compound & symmetry & theory & remark & net magnetic moment μ [μB/atom] & lab value \\
\hline
C2 Ca1 Li1 N1 & Cm & r2SCAN & - & 0.00 & - \\
Gd2 Ir3 Ni1 Si4 & P$\bar{4}$m2 & r2SCAN & - & 0.00 & - \\
Cs2 O3 Po1 & P6$_{3}$ & r2SCAN & - & 0.00 & - \\
At6 Ce1 Cs2 & P6$_{3}$mc & r2SCAN+rVV10 & - & 0.00 & - \\
Dy3Tl5 & Cmcm & PBE & 4f moments left out & 0.00 & - \\
SrFe2P2 & I4/mmm & r2SCAN+rVV10 & - & 0.00 & - \\
Br2 Mg5 N2 Te1 & I4/mmm & r2SCAN+rVV10 & - & 0.00 & - \\
elpasolite Rb$_{2}$KInF$_{6}$ & - & PBE0 & - & 0.00 & - \\
Ga2 Mg1 Mn6 Sn4 & Amm2 & r2SCAN & - & 0.00 & - \\
In3 Mg2 Nd1 Pt3 & Amm2 & r2SCAN & 4f moments left out & 0.00 & - \\
V2C & P-3m1 & r2SCAN & - & 0.00 & - \\
Co1 N2 Re7 & C2/m & r2SCAN & the magnetic order is undecided & 0.00 & - \\
Au3 Pd1 Zn2 Zr2 & P$\bar{4}$m2 & PBE & - & 0.00 & - \\
Br5 Kr1 Nb1 & P$\bar{1}$ & r2SCAN+rVV10 & - & 0.00 & - \\
B2 Cd2 O5 & P$\bar{1}$ & HSE06 & - & 0.00 & - \\
Pt1 Rb1 Tl3 & Pm$\bar{3}$m & r2SCAN & - & 0.00 & - \\
EuNi2Sb2 & I4/mmm & PBE & - & 0.00 & - \\
Au1 Si1 Th1 & P6$_{3}$/mmc & r2SCAN & - & 0.00 & - \\
B1 O3 V1 & P$\bar{1}$ & PBE & - & 0.00 & B1 O3 V1 (R-3c): saturation moment per atom = 0.362 μB (single crystal, static magnetisation) \\
Na3 O3 Pr1 & P6$_{3}$/mmc & r2SCAN & 4f moments left out & 0.00 & - \\
Sr3CoO5 & R3m & r2SCAN+U & - & 0.00 & - \\
LiNbO3-type MnTiO$_{3}$ & - & r2SCAN+U & - & 0.00 & - \\
Hg1 O3 Ta1 & P$\bar{3}$1m & r2SCAN & - & 0.00 & - \\
ZnMnO2(OH)2 & Pm & r2SCAN+rVV10 & - & 0.00 & - \\
Rb2 S6 Sb2 Ti1 & R$\bar{3}$ & r2SCAN+rVV10 & - & 0.00 & - \\
Ag2 Cd1 Ge1 S3 Se1 & Pmn2$_{1}$ & r2SCAN & - & 0.00 & - \\
Br6 Cs2 Ga1 Sb1 & Fm$\bar{3}$m & rev-vdW-DF2 & - & 0.00 & - \\
Eu2 I1 N1 & R$\bar{3}$m & r2SCAN & - & 3.50 & - \\
Ag1 Te2 Tl1 & P$\bar{4}$m2 & r2SCAN & - & 0.00 & - \\
Ge1 Hf1 O4 & I4$_{1}$/a & HSE06+D3 & - & 0.00 & - \\
I2 Zr1 & Cm & r2SCAN+D3 & - & 0.00 & - \\
B1 Co2 Ni1 O5 & P2/m & r2SCAN & the magnetic order is undecided & 0.11 & - \\